We ran r²SCAN on the (010) MgZn2Se2Te surface [Cm] (4.2 Å thick film) and found that its IP is 6.1 eV.
When Nb8Mn [I4/mmm] is calculated with r²SCAN, the electronic density of states near the Fermi level (within about 0.4 eV) is 1.097 states/eV per atom.
We ran PBEsol on Sb4SeTe5 [Imm2] and found that its electronic density of states near the Fermi level (within about 0.4 eV) is 0.611 states/eV per atom.
When the (001) Ni2PtF8 surface [C2/m] (4.2 Å thick film) is calculated with r²SCAN (remark: not the ground state), the highest spin magnetic moment among all atomic sites is 1.698 Bohr magnetons.
When a neutral Mg vacancy in MgAl2Se4 [I-4] (35-atom cell) is calculated with HSE06, the theoretical largest eigenvalue gap in the neighborhood of the Fermi level is 2.851 eV, the theoretical electronic gap between occupied and empty levels is 0.000 eV, the net spin magnetization integrated over the cell is 2 Bohr magnetons and the highest spin magnetic moment among all atomic sites is 0.273 Bohr magnetons.
We ran LDA on a sheet of YTeBr [Pmmn] (1 monolayer) (remark: doubtful: it includes the strain energy of another functional's geometry) and found that its formation enthalpy is -1.7 eV per atom.
We ran OFR2 on a chlorine-for-tellurium substitution (Cl_Te) in Th3P4-type La3Te4 (1/16 substitution) and found that its electronic density of states near the Fermi level (within about 0.4 eV) is 0.778 states/eV per atom.
We ran r2SCAN+D3(BJ) on the (11-20) HfWN surface [P3m1] (6.2 Å thick film) and found that its electronic density of states near the Fermi level (within about 0.2 eV) is 0.466 states/eV per atom.
When a neutral Pt-on-Rh antisite in RhPtGe [F-43m] (24-atom cell) is calculated with rev-vdW-DF2, the electronic density of states near the Fermi level (within about 0.4 eV) is 0.321 states/eV per atom.
We ran PBEsol on the neutral oxygen vacancy (V_O) in YRuPO [P4/nmm] (pure-element reservoirs, 32-atom supercell) and found that its formation energy E_f is 5.3 eV.
We ran EAM (force field) on FeCo4PdPt5Cu [Pm] and found that its bulk modulus B_0 is 219 GPa.
When AlB2-type YB2 [P6/mmm] is calculated with r²SCAN, the electronic density of states near the Fermi level (within about 0.4 eV) is 0.298 states/eV per atom.
We ran HISS on the (010) surface of IrSi [P21/c] (15.9 Å film) and found that its vacuum work function is 4.8 eV. In experiments on IrSi (Pnma), the work function is 5.08 eV (photoemission in UHV).
We ran HSE06 on a cadmium-for-gallium substitution (Cd_Ga) in GaBAs2 [P3m1] (1/9 substitution) (remark: doubtful: the k-points may have missed a band edge, or a crossing of bands) and found that its theoretical largest eigenvalue gap in the neighborhood of the Fermi level is 0.617 eV.
When the (101) surface of Fe8Si [I4/mmm] (12.5 Å film) is calculated with HISS, the net spin moment is 2.5 μB per atom.
When Co4Pd3Pt [Cm] is calculated with EAM (force field), the bulk modulus B_0 is 200 GPa.
When TaWMo2N4 [C2] is calculated with rev-vdW-DF2, the electronic density of states near the Fermi level (within about 0.4 eV) is 0.521 states/eV per atom.
We ran r2SCAN+D4 on a neutral aluminum antisite on the gallium site (Al_Ga) (site 4 of 5) in Ga5Al3P5As3 [P1] (periodic cell with 32 atoms) and found that its theoretical largest eigenvalue gap in the neighborhood of the Fermi level is 0.750 eV and its theoretical electronic gap between occupied and empty levels is 0.750 eV.
When a neutral Mn-on-Ir antisite in MnIrPt2 [P4/mmm] (32-atom cell) is calculated with OFR2, the electronic density of states near the Fermi level (within about 0.4 eV) is 0.835 states/eV per atom, the spin polarization P close to the Fermi level is 3.04 % and the highest spin magnetic moment among all atomic sites is 3.783 Bohr magnetons.
When the (10-10) In2AlPAs2 surface [P-3m1] (6.7 Å thick film) is calculated with r2SCAN+SOC, the vacuum work function is 4.3 eV.
We ran r2SCAN+rVV10+SOC on a neutral gallium antisite on the copper site (Ga_Cu) (8-fold site) in LaCu3Ga4 [P4/mmm] (pure-element reservoirs, 32-atom supercell) (remark: doubtful: it includes the strain energy of another functional's geometry) and found that its formation energy E_f is 0.4 eV.
When PdNiSn [P21/m] is calculated with PBEsol+DMFT, the largest persistent d-electron local moment in the paramagnet is 0.056 Bohr magnetons, the maximum equal-time d-shell moment is 0.965 Bohr magnetons and the mass enhancement m*/m is 1.290.
We ran HSE06 on the (001) surface of Bi2O2S [Pnnm] (5.7 Å film) and found that its theoretical energy band gap is 1.0 eV.
When RbNa2SbO4 [I-42m] is calculated with MS-PBEl (remark: doubtful), the hole effective mass (harmonic mean over directions) is 3.739 mₑ.